Task: estimate the HSE06+D3 result for C7H9N in C2/c (at 6 GPa).
Answer: lattice constant a 11.65 Å, lattice constant b 5.845 Å, lattice constant c 8.459 Å, density 1.516 g/cm³, mean distance to the nearest neighbour 1.133 Å and shortest distance from N to its first shell of neighbours 1.325 Å

Q: What does DFT-r2SCAN give for In$_{2}$Al$_{5}$As$_{6}$Sb in R3m, rhombohedral?
A: The formation energy is -0.47 eV/atom.

Q: What does OFR2 give for Nb2Mn in I4/mmm?
A: The calculated band gap is 0.00 eV.

Task: estimate the DFT-PBEsol result for Ba$_{6}$Pt$_{5}$O$_{15}$ in R32, rhombohedral (in the unit cell of Ba$_{6}$Ni$_{5}$O$_{15}$) (remark: doubtful: a missing or small moment may come from starting with too little spin, or none).
Answer: calculated band gap 0.00 eV

Task: estimate the SCAN result for Ti$_{2}$Ni in I4/mcm, tetragonal (remark: doubtful: it includes the strain energy of another functional's geometry).
Answer: formation energy -0.32 eV/atom
When Ti2Ni (cubic, Fd-3m) is measured, the formation enthalpy is -80.8 kJ/mol (298 K).

Q: What does r2SCAN+D3(BJ) give for AgSbS16F6 in C2/c (at 0.5 GPa)?
A: The lattice constant a is 17.05 Å, the lattice constant b is 7.745 Å, the lattice constant c is 15.40 Å, the density is 2.864 g/cm³, the mean distance to the nearest neighbour is 2.031 Å and the shortest distance from Sb to its first shell of neighbours is 1.891 Å.
Measurements on AgSbS16F6 (C2/c) find a = 17.535, b = 7.846, c = 15.675 Å (single crystal, single-crystal X-ray diffraction, on the paper's own axes).

Q: What does optB88-vdW give for K$_{2}$CN$_{2}$ (potassium carbodiimide) in C2/m, monoclinic?
A: The mean electron effective mass is 0.68 m_e.

Q: What does MACE-MPA-0 (machine-learned potential) give for Ru$_{2}$Nb$_{2}$C$_{3}$ in C2/m, monoclinic (remark: without LO-TO splitting)?
A: The highest zone-center phonon frequency is 566 cm-1.

Q: What does DFT-PBEsol give for Fe$_{2}$IrB$_{3}$ in R32, rhombohedral?
A: The formation energy is -0.27 eV/atom.

Task: estimate the DFT-PBEsol result for PtCu in Pmmn, orthorhombic.
Answer: formation energy -0.09 eV/atom

Q: What does PET-OMat-S (machine-learned potential) give for FeZr$_{2}$Ga$_{2}$ in P4/mbm, tetragonal?
A: The volume is 17.5 Å³/atom.

Q: What does AM05 give for YAgSSe in P2$_{1}$, monoclinic?
A: The calculated smallest direct gap is 1.052 eV.